Q: What does HISS give for the (001) surface of scheelite-type ScVO4 (I41/a) (5.3 Å film)?
A: The E_vac − E_VBM is 9.68 eV.

Q: What does r²SCAN give for a (001)-oriented surface of titanium dioxide (TiO2) (No. 62) (13.6-Å-thick slab)?
A: The E_vac − E_VBM is 6.89 eV.
Measurements on TiO2 (P42/mnm) find an ionisation energy of 7.36 eV (single crystal, (001) face, photoelectron spectroscopy).

Q: What does HSE06 give for ordered BiPTe0.75S0.25 (No. 6)?
A: The calculated VBM–CBM gap is 0.00 eV.

Q: What does PET-MAD-S 1.6 (machine-learned potential) give for Zr5Mo (No. 123)?
A: The average volume per atom is 22.1 Å³/atom.